## In3GaSe2S2 (P3m1), +3% biaxial strain in the (0001) plane
PBE+D3(BJ) results
energy relative to the unstrained structure: 11.26 meV per atom
average in-plane stress (tensile positive): 2.269 GPa

## orthorhombic MgCaAsI (Pmm2)
DFT (PBE) results
computed bandgap: 1.06 eV

## hexagonal IrRu₃ (P-6m2)
DFT (PBEsol) results
remark: doubtful
density of electronic states g(E) within roughly 0.2 eV on either side of the Fermi level: 0.751 states/eV per atom
average vF: 6.130 10⁵ m/s
isotropically averaged Drude plasma energy: 7.996 eV
bare in-plane plasma frequency ωp,ab: 8.356 eV
intraband plasma frequency ωp (E ∥ c): 7.222 eV
ab-plane ρ × λ: 5.013 10⁻¹⁶ Ω m²

## monoclinic Ti₂ZrNb₂N₅ (Cm)
r2SCAN meta-GGA results
density of electronic states g(E) within roughly 0.2 eV on either side of the Fermi level: 0.388 states/eV per atom

## cubic PaYBa₂O₆ (Fm-3m), at 10 GPa
HSE06 hybrid DFT results
computed direct band gap: 5.754 eV

## tetragonal In₇As₆Sb (I-4m2)
PET-OMAD-S (machine-learned potential) results
shear modulus (VRH average): 23.74 GPa
polycrystalline Young's modulus (Hill): 61.55 GPa
elastic constant C11: 86.81 GPa
elastic constant C12: 23.69 GPa
elastic constant C13: 40.52 GPa
elastic constant C33: 70.44 GPa

## orthorhombic GaB₂N₃ (Imm2), (001) in-plane biaxial strain of -1.6%
DFT (PBEsol) results
energy relative to the unstrained structure: 7.329 meV per atom
average in-plane stress (tensile positive): -9.854 GPa

## Ti3Nb3Al2C4 (P3m1)
r2SCAN meta-GGA results
volume per atom: 13.1 Å³ per atom

## omega-phase titanium
PET-OMat-S (machine-learned potential) results
volume per atom: 17.1 Å³ per atom
experiment: Ti (P63/mmc): volume = 17.66 Å³/atom (diffraction)

## hcp elemental thallium, (0001) in-plane biaxial strain of +0.5%
PET-OMAD-S (machine-learned potential) results
volume per atom: 28.6 Å³ per atom
experiment: unstrained Tl (P63/mmc): volume = 28.57 Å³/atom (297 K, diffraction)

## trigonal VNbTa₂C₂ (P3m1)
DFT (PBE) results
volume per atom: 13.3 Å³ per atom

## tetragonal tungsten(VI) sulfide (WS₃) (P4/mbm)
DFT (PBEsol) results
mass density: 3.686 g/cm³
mean nearest-neighbour distance: 2.166 angstrom
lattice parameter a: 11.55 angstrom
c-axis lattice parameter: 3.784 angstrom
smallest separation between any tungsten atom and another atom: 2.122 angstrom

## NbWO5 (Amm2)
DFT (PBEsol) results
remark: doubtful
density of electronic states g(E) within roughly 0.4 eV on either side of the Fermi level: 0.356 states/eV per atom

## monoclinic Mo₅W₂ (C2/m), at 2.5 GPa
DFT (PBEsol) results
volume per atom: 15.3 Å³ per atom

## monoclinic Ni₇PdSi₈ (Pm), under biaxial strain of +1% in the (010) plane, other dimensions fixed
DFT (PBE) results
computed bandgap: 0.00 eV

## trigonal Ga₄In₄SSe₇ (P3m1)
PET-OMAD-S+D3(BJ) (machine-learned potential) results
compression modulus: 37 GPa